According to hybrid DFT (HSE06), CsAgBr₂ (Cmcm, No. 63) has a calculated direct band gap of 3.79 eV.

According to hybrid DFT (HSE06), CsLiCl₂ (P4̄m2, No. 115) has a calculated direct band gap of 6.82 eV.

At the DFT-PBE level, cubic antiperovskite Mg₃SbN shows a calculated direct band gap of 0.98 eV. Measurements on Mg3SbN (Pm-3m) find a smallest direct gap of 1.3 eV (film, 295 K, optical absorption onset).

According to r²SCAN+D4, thionyl chloride (SOCl₂) (Cm, No. 8) has a calculated direct band gap of 4.00 eV.

According to hybrid DFT (HSE06), zinc tungstate (ZnWO₄) (P2/c, No. 13) has a calculated direct band gap of 4.43 eV.

At the HSEsol level, BaMgOTe (P6₃mc, No. 186) shows a calculated direct band gap of 3.63 eV, a calculated density of 4.79 g cm⁻³ and a formation energy with respect to competing phases of 388 meV/atom.

According to hybrid DFT (HSE06), La₂CTe (R3̄m, No. 166) has a calculated direct band gap of 0.36 eV.

At the hybrid DFT (HSE06) level, CsCdP₇ (P321, No. 150) shows a calculated direct band gap of 2.80 eV.

At the r²SCAN+U level, Li₂Fe₂(PO₄)(P₂O₇) (Cm, No. 8) shows a calculated direct band gap of 0.56 eV.

At the DFT (r2SCAN) level, KNaCr₂O₄ (Imma, No. 74) shows a calculated direct band gap of 1.90 eV.

According to PBE0, matlockite-type BaClF (P4/nmm) has a calculated direct band gap of 7.59 eV, a calculated density of 4.50 g cm⁻³ and a formation energy with respect to competing phases of -41 meV/atom. As measured, it has a density of 4.51 g/cm³ (tetragonal, 291 K).

According to DFT-PBE, scheelite-type rubidium periodate has a calculated direct band gap of 2.53 eV.

According to hybrid DFT (HSE06), NiPt3S4 (P42/m) has a calculated direct band gap of 1.49 eV.

At the hybrid DFT (HSE06) level, orthorhombic AgTaO3 (Cmcm) shows a calculated direct band gap of 3.36 eV, a calculated density of 9.19 g cm⁻³ and a formation energy with respect to competing phases of 9 meV/atom. Experiment gives AgTaO3 (perovskite type) a density of 9.244 g/cm³ (X-ray cell volume).

At the hybrid DFT (HSE06) level, LuBiO₂Cl₂ (Amm2, No. 38) shows a calculated direct band gap of 4.44 eV.

At the hybrid DFT (HSE06) level, CuScSe2 (P3m1) shows a calculated direct band gap of 2.26 eV.

According to r²SCAN+rVV10, YNI (C2/m, No. 12) has a calculated direct band gap of 1.28 eV.

At the hybrid DFT (HSE06) level, KAuBr₄ (P2₁/c, No. 14) shows a calculated direct band gap of 2.45 eV.

According to hybrid DFT (HSE06), LiLuO₂ (Pnnm, No. 58) has a calculated direct band gap of 6.14 eV and a calculated density of 7.72 g cm⁻³.

According to hybrid DFT (HSE06), Li4SiO4 (Cmcm) has a calculated direct band gap of 7.35 eV.

According to r²SCAN+rVV10, MnAlSb₂O₆ (P1̄, No. 2) has a calculated direct band gap of 1.13 eV.

According to hybrid DFT (HSE06), RbZn₄SbAs₂ (P4/nmm, No. 129) has a calculated direct band gap of 0.18 eV.

According to DFT (r2SCAN), Ni₃Sb₄O₆F₆ (I4̄3m, No. 217) has a calculated direct band gap of 2.64 eV.

At the hybrid DFT (HSE06) level, Cs2NaLaI6 (Fm-3m) shows a calculated direct band gap of 4.22 eV.